Calculated properties

PBEsol+DMFT run on Co1 Ni2 Pt3 in C2/m, (100) surface, 12.9 Å film finished: computed band gap = 0.00 eV
GAM run on Si4CGe3 in C2 finished: computed widest gap near the Fermi level = 0.776 eV, computed gap between filled and empty levels = 0.776 eV
PBEsol run on Ca1 Hf1 K2 Se4 in P2/m, Sb_Ca, 1 in 4 finished: computed widest gap near the Fermi level = 1.228 eV, computed gap between filled and empty levels = 0.000 eV
HSE06 run on Mo1 O4 Zr1 in I4_1/amd finished: electron effective mass = 0.91 electron masses
PBEsol run on hexagonal WSi2, Cr_W, 1 in 9 finished: substitution energy = -0.10 eV
HSE06 run on Bi1 La1 O3 in Pnma, (100) surface, 12.9 Å film finished: computed smallest direct gap = 3.504 eV
r2SCAN run on Cl6 In2 K1 Y1 in R3, V_In⁰ (site 2 of 2), 30-atom cell finished: mean outward shift of the defect site's first shell of neighbours = 0.115 Å, largest shift of a host atom = 0.914 Å
DD-r²SCANH run on Hf1 S4 Sr2 in Pbam, F_S (next to 2 Hf), 1 in 16 finished: computed widest gap near the Fermi level = 2.362 eV, computed gap between filled and empty levels = 0.000 eV, largest spin moment on one atom = 0.128 μB
PBEsol run on ordered Cs0.75Na0.25Pb in P2_1/m, Sb_Pb (5-fold site), 1 in 16 finished: computed gap between filled and empty levels = 0.000 eV
HSE06 run on ordered CuGa0.5Al0.5Te2 in I-42m finished: computed widest gap near the Fermi level = 1.054 eV, computed gap between filled and empty levels = 1.054 eV; vs expt.: CuGa0.5Al0.5Te2 (alloy, I-42d): band gap = 1.45 eV (nanostructure)
PBEsol run on C1 Fe2 Si1 U1 in Cmcm finished: lattice constant a = 3.667 Å, lattice constant b = 10.59 Å, lattice constant c = 6.433 Å
HSE06 run on F2 K1 N1 O1 in Pnma, (100) surface, 13.8 Å film finished: electron affinity = 3.15 eV
r²SCAN+D3(BJ)-ATM run on LiNbTe2 in P63/mmc, V substituting for Nb, 1 in 8 finished: substitution energy = 0.83 eV
TM run on In1 Ir1 O4 in I4_1md, (110) surface, 9.3 Å film finished: ionization energy = 6.10 eV
PBEsol+DMFT run on Cr2ZrS4 in C2/m, (001) surface, 10.8 Å film finished: largest lasting moment of a d shell in the paramagnet = 3.448 μB, largest instantaneous moment of a d shell = 3.646 μB
PBEsol run on Ni12 P5 in P-1 finished: lattice constant a = 5.006 Å, lattice constant b = 6.520 Å, lattice constant c = 6.520 Å
DD-r²SCANH run on Ag1 Cu2 P1 S4 in Pmn2_1 finished: computed widest gap near the Fermi level = 2.466 eV, computed gap between filled and empty levels = 2.466 eV
r2SCAN run on Ag5 In1 in R3m, Zn_In, 1 in 4 finished: lattice constant a = 2.968 Å, lattice constant c = 42.25 Å, mean distance from the doped site to its 12 nearest neighbours = 2.942 Å, change in volume per atom = -2.292 %
r2SCAN run on PrCu2P2 in P4/nmm finished: density of states within about 0.4 eV of the Fermi level = 0.499 states/eV per atom, spin polarisation near the Fermi level = 61.01 %, largest spin moment on one atom = 2.043 μB
r2SCAN run on Co3 Ge1 Mn2 in Cmmm finished: volume = 11.6 Å³ per atom
HSE06 run on Al3 As5 In3 P1 in R3, Sn_Al (site 3 of 3), 1 in 6 (remark: doubtful) finished: net spin moment of the cell = 0.998 μB
r²SCAN+D3(BJ) run on Nb1 S8 Sn1 Ti2 in C2, In_Ti (site 1 of 2), 1 in 8 finished: substitution energy = 2.86 eV
rev-vdW-DF2 run on Al3 Au1 Sc2 in R-3m, C_i⁰, 24-atom cell, from the pure elements (remark: doubtful: it includes the strain energy of another functional's geometry) finished: formation energy = 1.19 eV
r²SCAN+D3(BJ) run on Zr2SSeTe2 in Pm finished: volume = 27.6 Å³ per atom
HISS run on ordered Mg0.2Cd0.8Se, (010) surface slab, about 9 Å thick ({110} on the underlying cubic axes) finished: ionization energy = 6.75 eV
HSE06 run on Cr4AuGaC2 in P-6m2 (remark: doubtful: it includes the strain energy of another functional's geometry) finished: formation energy = 0.50 eV per atom
r2SCAN run on Y3C2 in P-3m1, (11-20) surface, 7.2 Å film finished: surface energy = 1.47 J/m²
SevenNet-0 (machine-learned potential) run on Ag4 Cu1 In3 in P3m1, (11-20) surface, 7.7 Å film finished: surface energy = 0.41 J/m²
HSE06 run on Pd4Ni4Ge5Si3 in Pm, Al substituting for Ni (next to 5 Ge, 3 Ni, 1 Pd and 1 Si), 1 in 8 finished: substitution energy = 1.60 eV
PBEsol run on Mo3 N4 Ru1 in P-6m2, Mn_Mo (site 4 of 4), 5.56% Mn finished: lattice constant a = 2.833 Å, lattice constant c = 22.36 Å, mean distance from the doped site to its 6 nearest neighbours = 2.140 Å, change in volume per atom = -0.536 %
EV93 run on O2 Sr1 Zn1 in R-3m, (11-20) surface, 7.6 Å film finished: electron affinity = 1.86 eV
GFN1-xTB (tight binding) run on Ga5 N1 P4 in Imm2 finished: elastic Debye temperature = 384.6 K